First-principles data

Zr3AsTe3 (space group P21/m) was studied in r2SCAN, where its bulk modulus equals 56 GPa.
Cd2GeTe4 (space group I-4) was studied in HSE06, where its calculated least direct gap equals 1.29 eV.
Within r2SCAN, Hg3Gd (space group P63/mmc) is found to have a density of 13.21 g/cm³, an energy above competing phases of -33 meV/atom, a cohesive energy of 1.76 eV/atom and a states at Fermi level of 0.50 per eV per atom.
Within r2SCAN, Cu2Sr3Ge3 (space group Cmcm) is found to have a net moment of 0.00 μB/atom.
Measurements on Mg3TiO8B2 (warwickite, Pnma) find a density of 3.35 g/cm³. Mg3TiO8B2 (space group Pmc21) was studied in r2SCAN, where its density equals 3.33 g/cm³, its energy above competing phases equals 10 meV/atom and its cohesive energy equals 6.19 eV/atom.
Within RPBE, the (110) surface of Fe2Co3 (space group I4/mmm) is found to have an adsorption energy of C by RPBE of 1.654 eV, an adsorption energy of CH3 by RPBE of 0.74 eV and an adsorption energy of C less that of CH3 by RPBE of 0.92 eV.
Within r²SCAN, against HSE06's band edges, a Ga_Sn center in Sn2ZnO5 (space group Cmcm) is found to have a defect's deepest level, from the nearer band edge of 0.94 eV and a dopant acceptor level above the valence-band top of 0.94 eV.
As measured, UPtGa5 (P4/mmm) has an ordered moment of 0.24 μB (for U, neutron diffraction). Within r2SCAN, UPtGa5 (space group P4/mmm) is found to have a largest atomic moment of 2.18 μB, a magnetisation of 0.00 T, a size of the spin polarisation at Fermi level of 0.00 % and a lead of parallel spins over the best other order of -88 meV per magnetic atom.
Within r2SCAN, Zn17YNa (space group R3m) is found to have a bulk modulus of 83 GPa.
Within r²SCAN, harmonic, ZrCoGa (space group P-62m) is found to have a lowest optical phonon at Γ (negative if imaginary) by r2SCAN of 115 cm⁻¹, a highest phonon at Γ without the LO shift by r2SCAN of 240 cm⁻¹, a lowest phonon among the waves that double the cell (negative if imaginary) by r2SCAN of 74 cm⁻¹, a most imaginary phonon (negative, or 0 if there is none) by r2SCAN of 0 cm⁻¹, a top of the phonon spectrum by r2SCAN of 257 cm⁻¹ and a mean phonon frequency by r2SCAN of 174 cm⁻¹.
the ZnCuAgSiTe4 (1 1 0) surface (space group I-4) was studied in RPBE (remark: relaxed again to a volume 9% larger than its try's), where its adsorption energy of H by RPBE equals 0.47 eV.
Within HSE06, Ta2Ba4O9 (space group P63/m) is found to have a calculated least direct gap of 5.62 eV and a calculated band gap with spin-orbit coupling of 5.58 eV.
When MnWO4 (P2/c) is measured, the volume is 11.58 Å³/atom (diffraction). MnWO4 (space group P2/c) was studied in r²SCAN+rVV10, where its volume equals 11.3 Å³/atom.
palmierite-type tribasic barium phosphate was studied in HSE06, where its calculated least direct gap equals 7.03 eV and its calculated band gap with spin-orbit coupling equals 6.98 eV.
the phi-Al10Mn3 (10-12) surface was studied in r2SCAN, where its surface energy equals 1.48 J/m2.
CdCa2P2 (space group Cmc21) was studied in r2SCAN, where its density equals 3.56 g/cm³, its energy above competing phases equals -49 meV/atom and its cohesive energy equals 3.49 eV/atom.
Within r2SCAN, Ca3SbBO3 (space group P63/mmc) is found to have a bulk modulus of 67 GPa.
Within r2SCAN, MgBa3O (space group Pm-3m) is found to have a bulk modulus of 28 GPa.
As measured, RuGe (P213) has a band gap of 0.15 eV (B20 cubic, ceramic, electrical resistivity). B20 RuGe (space group P213) (start: r²SCAN) was studied in G0W0@r²SCAN, where its least direct gap by G0W0 from r2SCAN equals 0.41 eV and its excess of the least direct gap over the band gap by G0W0 from r2SCAN equals 0.12 eV.
As measured, CsSbSe2 (P21/c) has a volume of 35.65 Å³/atom (diffraction). CsSbSe2 (space group P-1) was studied in r²SCAN+rVV10, where its volume equals 35.5 Å³/atom.
A neutral V_Te center in CuBaSiTe3 (space group Pc) (Te-rich) was studied in r2SCAN, where its defect formation energy equals 1.74 eV.
Within HSE06, Ag3CuTa12O32 (space group P222) is found to have a calculated band gap with spin-orbit coupling of 2.78 eV, a density of 9.63 g/cm³ and an energy above competing phases of 46 meV/atom.
Within r2SCAN, Be2GeSiN4 (space group I-4) is found to have a volume of 8.8 Å³/atom.
Sn7Ti3O20 (space group Cmmm) was studied in r²SCAN, for its lowest face, where its surface energy equals 1.04 J/m² and its ionisation energy of the face equals 7.60 eV.